Calculated properties

triclinic Ni3F10 (P-1); r²SCAN+U; maximum magnetic moment on an individual atom: 1.22 μB; saturation magnetic polarisation Js: 0.16 T; magnitude of the spin polarisation P at the Fermi energy: 100 %; E(lowest non-FM order) − E(FM): 78 meV per magnetic atom
monoclinic FeBaS2 (C2/c); r²SCAN+rVV10; maximum magnetic moment on an individual atom: 3.24 μB; saturation magnetic polarisation Js: 0.00 T; E(lowest non-FM order) − E(FM): -25.6 meV per magnetic atom
rhombohedral InNi3MgSe2 (R-3m); r²SCAN; maximum magnetic moment on an individual atom: 0.33 μB; saturation magnetic polarisation Js: 0.00 T; magnitude of the spin polarisation P at the Fermi energy: 0.0 %; E(lowest non-FM order) − E(FM): -7 meV per magnetic atom
NaO2 (Immm); r²SCAN+rVV10 (remark: the magnetic order is undecided); maximum magnetic moment on an individual atom: 0.33 μB; saturation magnetic polarisation Js: 0.31 T; magnitude of the spin polarisation P at the Fermi energy: 100 %; E(lowest non-FM order) − E(FM): 0.2 meV per magnetic atom
hexagonal VCeGe3 (P6_3/mmc); r²SCAN; maximum magnetic moment on an individual atom: 0.82 μB; magnitude of the spin polarisation P at the Fermi energy: 0.0 %; vs measured: ordered moment = 0.49 μB (single crystal, for Ce, 2.7 K, single-crystal neutron diffraction)
rhombohedral RuAgF6 (R-3); r²SCAN; maximum magnetic moment on an individual atom: 1.61 μB; saturation magnetic polarisation Js: 0.00 T; E(lowest non-FM order) − E(FM): -3 meV per magnetic atom
cubic OsNaK2O6 (Fm-3m); PBE; maximum magnetic moment on an individual atom: 0.16 μB; saturation magnetic polarisation Js: 0.08 T; magnitude of the spin polarisation P at the Fermi energy: 100 %; E(lowest non-FM order) − E(FM): 9 meV per magnetic atom
CrB3O6 (Fdd2); PBE; maximum magnetic moment on an individual atom: 2.34 μB; saturation magnetic polarisation Js: 0.00 T; E(lowest non-FM order) − E(FM): -4 meV per magnetic atom
monoclinic CoF4 (P2_1/c); r²SCAN+U (remark: the magnetic order is undecided); maximum magnetic moment on an individual atom: 2.29 μB; saturation magnetic polarisation Js: 0.00 T; E(lowest non-FM order) − E(FM): 0.0 meV per magnetic atom
monoclinic Cr5InTe8 (C2/m); PBE; maximum magnetic moment on an individual atom: 2.96 μB; saturation magnetic polarisation Js: 0.10 T; magnitude of the spin polarisation P at the Fermi energy: 74 %; E(lowest non-FM order) − E(FM): -3 meV per magnetic atom
triclinic FeCsO3 (P-1); r²SCAN+U; maximum magnetic moment on an individual atom: 3.98 μB; saturation magnetic polarisation Js: 0.34 T; E(lowest non-FM order) − E(FM): -24 meV per magnetic atom
orthorhombic BeV2H6 (Immm); r²SCAN; maximum magnetic moment on an individual atom: 0.84 μB; saturation magnetic polarisation Js: 0.00 T; magnitude of the spin polarisation P at the Fermi energy: 0.0 %; E(lowest non-FM order) − E(FM): -15 meV per magnetic atom